Benchmark for B20 RhGe (P213)

Resistivity at 300 K
- experiment: 150 μΩ cm (300 K)
- calculated, DFT (PBEsol): 65.54 μΩ cm

Band gap
- experiment: 0 eV (metallic, no gap)
- calculated, PBEsol+DMFT: 0.00 eV
- calculated, SCAN: 0.00 eV
- calculated, DFT (r2SCAN): 0.00 eV
- calculated, LDA (VWN): 0.00 eV
- calculated, DFT (PBEsol): 0.00 eV
- calculated, r²SCAN+rVV10: 0.00 eV
- calculated, rMS-RPBEl: 0.00 eV
- calculated, hybrid DFT (HSE06): 0.00 eV
- calculated, DFT-LDA: 0.00 eV
- calculated, DFT (PBE): 0.00 eV

Debye temperature
- experiment: 357 K (calorimetric, T^3 term of the low-temperature heat capacity)
- calculated, DFT (r2SCAN): 311 K

Lattice constant a
- experiment: 4.862 Å
- experiment: 4.859 Å (295 K, powder X-ray diffraction)
- calculated, DFT (PBEsol): 4.845 Å
- calculated, DFT (r2SCAN): 4.906 Å